ZrVCSi [P-3m1] by PBEsol → atomic volume 13.4 Å³/atom
InSb [P4₂/mnm] by PBEsol → C44 15.18 GPa, Poisson's ratio νH in the Hill approximation 0.344, empirical-model Hv 2.052 GPa, longitudinal wave velocity of the polycrystalline aggregate 3.270 km/s, speed of sound (shear waves, polycrystal) 1.593 km/s, θD from the mean sound velocity 160.4 K [experiment: InSb (F-43m): Poisson's ratio 0.298 (isotropic average of measured elastic constants), Knoop hardness 2.2 GPa, longitudinal speed of sound 3.4 km/s, transverse speed of sound 1.91 km/s (293 K), Debye temperature 200 K (calorimetric, limit at 0 K)]
Li6S2Se [I4/mmm] by PBEsol → θD from the mean sound velocity 496.3 K
NaScTe₂ [R3̄m] by PBEsol → E_f -1.18 eV atom⁻¹
Ti₂InS [R3m] by RPA@r²SCAN → E_f -0.85 eV atom⁻¹
ZnMoO4 [P2/c], -4.5% biaxial strain in the (100) plane, other dimensions held by DD-RSH-CAM → calculated energy band gap 4.63 eV [experiment: unstrained ZnMoO4 (wolframite, P2/c): band gap 3.22 eV]
Pb5Si3 [Amm2] by N12 → E_f 0.48 eV atom⁻¹
Sr₂AlNbO₆ [Fm3̄m] by HSE06 → calculated minimum vertical band gap 4.514 eV